First-principles data

Within N12, rhombohedral Ir₄SbAs₃Se₄ (R3) is found to have a mean electronic relative permittivity of 17.60 and a long-wavelength refractive index (mean over directions) of 4.196.
Within DFT (PBEsol), orthorhombic ordered ZnSe₀.₂₅Te₀.₇₅ (Amm2) (remark: doubtful) is found to have a mean electronic relative permittivity of 8.868, a mean lattice thermal conductivity at 300 K of 11.20 W/(m K), a mean lattice thermal conductivity at 300 K with a single isotope of each element of 11.57 W/(m K) and a long-wavelength refractive index (mean over directions) of 2.978.
Within DFT-LDA, YAlO3 (Pnma) is found to have a mean electronic relative permittivity of 4.160 and a long-wavelength refractive index (mean over directions) of 2.039. When it is measured, the electronic permittivity is 3.625 (orthorhombic distorted perovskite (Pbnm), single crystal, along b, 300 K, spectroscopic ellipsometry) and the refractive index is 1.938 (at 589 nm).
Within DFT (PBEsol), BaCu2GeS4 (P3121) (remark: doubtful) is found to have a mean electronic relative permittivity of 8.422 and a long-wavelength refractive index (mean over directions) of 2.902.
tetragonal Ca₃PbS₄ (P4/mmm) (at 8 GPa) was studied in DFT-LDA (remark: doubtful), where its mean electronic relative permittivity equals 9.376 and its long-wavelength refractive index (mean over directions) equals 3.062.
Within DFT (PBEsol), monoclinic Cs₂RbTlPd₂S₄ (Cm) (remark: doubtful) is found to have a mean electronic relative permittivity of 7.443 and a long-wavelength refractive index (mean over directions) of 2.728.
cubic hafnium(IV) nitride was studied in DFT-LDA (remark: doubtful), where its mean electronic relative permittivity equals 10.94 and its long-wavelength refractive index (mean over directions) equals 3.308.
Ba2AlInO5 (Fmm2) was studied in r2SCAN meta-GGA, where its mean electronic relative permittivity equals 3.910 and its long-wavelength refractive index (mean over directions) equals 1.977.
rock-salt PbTe (Fm-3m) (+0.75% uniaxial strain along [110]) was studied in r2SCAN meta-GGA (remark: doubtful), where its mean electronic relative permittivity equals 22.65 and its long-wavelength refractive index (mean over directions) equals 4.759. As measured, unstrained PbTe (Fm-3m) has an electronic permittivity of 33 (approximate value) and a refractive index of 5.63 (high-frequency optical limit).
AlGe3C3N (Pm) was studied in DFT (PBEsol), where its mean electronic relative permittivity equals 7.239 and its long-wavelength refractive index (mean over directions) equals 2.691.
Within r2SCAN meta-GGA, hexagonal La₂S₂HF (P-6m2) is found to have a mean electronic relative permittivity of 5.901, a long-wavelength refractive index (mean over directions) of 2.429 and a birefringence (extraordinary less ordinary index) of -0.027.
trigonal silver aluminum sulfide (AgAlS₂) (P3m1) (+1.5% (11-20) biaxial strain) was studied in HLE16, where its mean electronic relative permittivity equals 5.580 and its long-wavelength refractive index (mean over directions) equals 2.362. In the lab, unstrained AgAlS2 (chalcopyrite, I-42d) shows a refractive index of 2.3.
Within DFT (PBEsol), tetragonal Rb₂NaTcO₄ (I-4) (remark: doubtful) is found to have a mean electronic relative permittivity of 3.872 and a long-wavelength refractive index (mean over directions) of 1.968.
Within DFT (PBEsol), InAl4NAs4 (Imm2) (remark: doubtful) is found to have a mean electronic relative permittivity of 11.34 and a long-wavelength refractive index (mean over directions) of 3.367.